Computed values

Formula	Symmetry	Case	Method	Remark	Result	experimental value
Al2NbNi	#123	-	DFT (PBEsol)	-	Debye temperature from elastic constants 524.2 K	-
ordered Sc0.5Al0.5N	#141	(110) in-plane biaxial strain of -1.5%	DFT (PBEsol)	without LO-TO splitting	highest-frequency Γ mode without LO–TO splitting 676 1/cm	-
Co2Cr	#71	-	MACE-MPA-0 (machine-learned potential)	-	incompressibility 251 GPa	-
chalcopyrite copper aluminium disulphide	-	-	HSE06 hybrid DFT	-	calculated band-gap energy 3.15 eV	band gap = 3.49 eV (chalcopyrite)
AsGeK	#156	-	PBEsol+D3	-	C33 51.71 GPa; C44 20.70 GPa; Poisson's ratio (Voigt–Reuss–Hill average) 0.255; polycrystalline longitudinal elastic wave velocity vl 4.027 km s⁻¹; transverse sound velocity vt of the polycrystalline aggregate 2.311 km s⁻¹; Debye temperature from elastic constants 257.6 K	-
AuBr2ClCs4	#10	-	PET-MAD-S 1.6 (machine-learned potential)	-	incompressibility 12 GPa	-
L12 Rh3V	-	uniaxial strain ε = +1.2% along [001]	DFT-LDA	-	N(E) within ~0.2 eV of EF 0.588 states/eV per atom; average electron speed at the Fermi level 4.936 10⁵ m/s; ΔE vs. the undeformed cell 2.027 meV atom⁻¹; longitudinal stress in uniaxial tension (+) or compression (−) 4.153 GPa	-
TaPt3	Pm-3m	-	EAM (force field)	-	V/N 15.8 Å3/atom	TaPt3 (Pmmn): volume = 15.39 Å³/atom (diffraction)
hexagonal molybdenum monophosphide	-	-	PBEsol+DMFT	-	highest long-lived on-site d-electron moment in the paramagnetic (PM) phase 0.065 μ_B; max. instantaneous d moment 1.715 μ_B; m*/m_band 1.091	-
Hf4Pd	#139	-	BLYP	-	N(E) within ~0.2 eV of EF 1.091 states/eV per atom	-
Ba2H7Re	#8	-	r2SCAN meta-GGA	-	calculated band-gap energy 1.72 eV	-
Al2In4P3Sb3	#156	-	DFT-LDA	doubtful: it includes the strain energy of another functional's geometry	formation enthalpy -0.17 eV per atom	-